Computed values

MACE-MPA-0 (machine-learned potential) run on CsCl-type uranium arsenide, (110)-oriented surface, 9.8 Å film finished: surface energy γ = 0.92 J/m²
DFT-r2SCAN run on Sn4Rh3, (100)-oriented slab, about 12 Å thick, with Ni for the outermost Rh finished: density of states N(E) averaged over approximately E_F ± 0.2 eV = 0.525 states/eV per atom
DFT-PBEsol run on WTi2VC4 (space group P-1), Zr substituting for W, 1 in 4 finished: substitution energy E_sub = -0.80 eV
DFT-PBEsol run on AGS (space group Pmn21), (100)-oriented surface, 5.8 Å film finished: surface energy γ = 0.30 J/m²
PBEsol+DMFT run on AlFeSr2O6 (space group P4/mmm), neutral Al vacancy defect (VAl), 40-atom cell finished: largest persistent d-electron local moment in the paramagnet = 2.927 μ_B, max. d-shell μ_inst = 3.186 μ_B
HISS run on VTaSi2As2 (space group P4mm), Zr-on-vanadium substitution (Zr_V), 1 in 4 finished: density of states N(E) averaged over approximately E_F ± 0.4 eV = 0.183 states/eV per atom
r²SCAN+rVV10 run on MgZn3Te4 (space group P3m1), (11-20) surface, 10.8 Å film finished: calculated lowest direct band-gap energy E_dir = 2.440 eV [experiment: bulk MgZn3Te4 (alloy, F-43m): band gap = 2.4 eV (UV-vis-NIR transmittance)]
DFT-HSE06 run on LaPbSbO6 (space group P312) finished: calculated bandgap = 3.85 eV
r²SCAN+D3(BJ) run on Ta3TeI7 (space group P63mc) finished: cell volume per atom = 32.2 Å3/atom
HISS run on Zn2BeTe3, (100)-oriented slab, about 8 Å thick ({110} on the underlying cubic axes) finished: E_vac − E_VBM = 6.00 eV
DFT (LDA) run on CuGePSe (space group R3m), (11-20)-oriented surface, 9.6 Å film finished: E_vac − E_CBM = 4.91 eV
DFT-PBEsol run on Au2Ca2PSb (space group P3m1), neutral Ca vacancy defect (VCa) (site 2 of 2), 24-atom cell (remark: doubtful) finished: density of states N(E) averaged over approximately E_F ± 0.4 eV = 0.338 states/eV per atom
DFT-PBEsol run on Ni13V2 (space group P-1), neutral vanadium vacancy defect (Va_V), 30-atom cell finished: average outward displacement of the defect's nearest neighbors = -0.022 Å, largest atomic shift in the host crystal = 0.042 Å
DFT-r2SCAN run on Zn5Mg3S5Se3 (space group P3m1), neutral antisite Zn on the Mg sublattice (ZnMg) (site 3 of 3), 48-atom cell finished: average outward displacement of the defect's nearest neighbors = -0.081 Å, largest atomic shift in the host crystal = 0.083 Å
DFT-r2SCAN run on ZnHgCd3S5 (space group R3m), (11-20)-oriented surface, 6.1 Å film finished: E_vac − E_VBM = 6.05 eV
DFT-HSE06 run on PdSrSb (space group P63/mmc) finished: density of states N(E) averaged over approximately E_F ± 0.4 eV = 0.570 states/eV per atom
WC run on SnAg5 (space group Cmmm) finished: density of states N(E) averaged over approximately E_F ± 0.2 eV = 0.285 states/eV per atom
DFT-PBEsol run on PtMn (space group P4/mmm) finished: max. atomic spin moment m_s = 3.494 μ_B [experiment: ordered moment = 4.3 μB (powder, for Mn, 295 K, neutron diffraction)]
DFT-HSE06 run on cubic perovskite strontium metasilicate finished: calculated widest gap in the density of states around E_F = 4.697 eV, calculated energy gap between occupied and unoccupied states = 4.697 eV
DFT-PBEsol run on Hf2CSi (space group P63/mmc) (remark: without LO-TO splitting) finished: ω_max(Γ) = 597 cm^-1
MACE-MPA-0 (machine-learned potential) run on lead tetroxide (space group Pbam), B-on-O substitution (BO) (4-fold site), 1 in 16 finished: substitution energy E_sub = 5.85 eV
DFT-HSE06 run on Pb4SSe2Te (space group R3m), (11-20)-oriented surface, 4.3 Å film finished: calculated bandgap = 2.14 eV
PBEsol+DMFT run on AlCo2Ge (space group Fm-3m), neutral antisite Al on the Co sublattice (AlCo), 32-atom cell finished: largest persistent d-electron local moment in the paramagnet = 0.338 μ_B, max. d-shell μ_inst = 1.339 μ_B
DFT-HSE06 run on Al2GeTe (space group I-42d), (110)-oriented surface, 19.0 Å film finished: E_vac − E_VBM = 5.20 eV
DFT (LDA) run on AgSr2LiO4 (space group P4/mmm), neutral Sr vacancy defect (VSr), 32-atom cell, from the pure elements (remark: doubtful: it includes the strain energy of another functional's geometry) finished: defect formation energy = 8.95 eV
DFT-PBEsol run on ZrTa2NbN4 (space group P4mm), Hf substituting for Zr, 1 in 4 finished: substitution energy E_sub = 0.05 eV
DFT-HSE06 run on Pt3CoFe4 (space group I4/mmm), (100)-oriented surface, 7.5 Å film (remark: doubtful: it includes the strain energy of another functional's geometry) finished: surface energy γ = 2.05 J/m²
DFT-HSE06 run on Pt3AgCu8, (001) film, about 13 Å thick ({111} on the underlying cubic axes), with Ir for the outermost Cu (remark: doubtful: the cells may differ in a second way, such as a distortion that only some of them made, so their differences needn't come from the stated change) finished: work function = 5.59 eV
HISS run on TaPd2 (space group Immm), (010) surface, 5.8 Å film finished: density of states N(E) averaged over approximately E_F ± 0.2 eV = 0.500 states/eV per atom
r²SCAN+SOC run on NiAs-type SnCu (space group P63/mmc), Ga substituting for Cu, 1 in 16 (remark: doubtful) finished: density of states N(E) averaged over approximately E_F ± 0.4 eV = 0.316 states/eV per atom
DFT-HSE06 run on In2Pd, (111)-oriented slab, about 7 Å thick, with Cd for the outermost In finished: calculated bandgap = 0.00 eV
DFT-r2SCAN run on Ga3AuSc4 (space group P4/mmm) finished: density of states N(E) averaged over approximately E_F ± 0.2 eV = 0.634 states/eV per atom